{"formula": "KO4PbV", "sg": "Pnma", "xc": "HSE06", "theoretical smallest direct gap [eV]": 4.56, "theoretical band-gap energy (incl. SOC) [eV]": 4.32, "theoretical minimum direct band gap with spin-orbit coupling [eV]": 4.34}
{"formula": "Y2SnI2", "sg": "P-3m1", "xc": "HSE06", "theoretical smallest direct gap [eV]": 0.83, "theoretical band-gap energy (incl. SOC) [eV]": 0.06, "theoretical minimum direct band gap with spin-orbit coupling [eV]": 0.81}
{"formula": "Rb2AgAlH6", "sg": "I4/mmm", "xc": "HSE06", "theoretical smallest direct gap [eV]": 3.10, "theoretical band-gap energy (incl. SOC) [eV]": 2.10}
{"formula": "Ag2CdCl6Cs2", "sg": "R-3m", "xc": "r2SCAN+rVV10", "theoretical smallest direct gap [eV]": 2.36}
{"formula": "Br6Cs2KSn", "sg": "I4/m", "xc": "HSE06", "theoretical smallest direct gap [eV]": 0.87}
{"formula": "C10H24Br3HgN", "sg": "P-1", "xc": "HSE06", "theoretical smallest direct gap [eV]": 3.98, "theoretical band-gap energy (incl. SOC) [eV]": 3.90, "theoretical minimum direct band gap with spin-orbit coupling [eV]": 3.90}
{"formula": "Ba4Mn2O7", "sg": "Cmce", "xc": "r2SCAN+U", "theoretical smallest direct gap [eV]": 2.28}
{"formula": "SrHfO3", "sg": "P4mm", "xc": "HSE06", "theoretical smallest direct gap [eV]": 5.66, "theoretical band-gap energy (incl. SOC) [eV]": 5.30, "theoretical minimum direct band gap with spin-orbit coupling [eV]": 5.48, "observed": "SrHfO3 (Pnma): band gap 6.1 eV (film, spectroscopic ellipsometry); SrHfO3 (cubic perovskite, Pm-3m): band gap 6.1 eV"}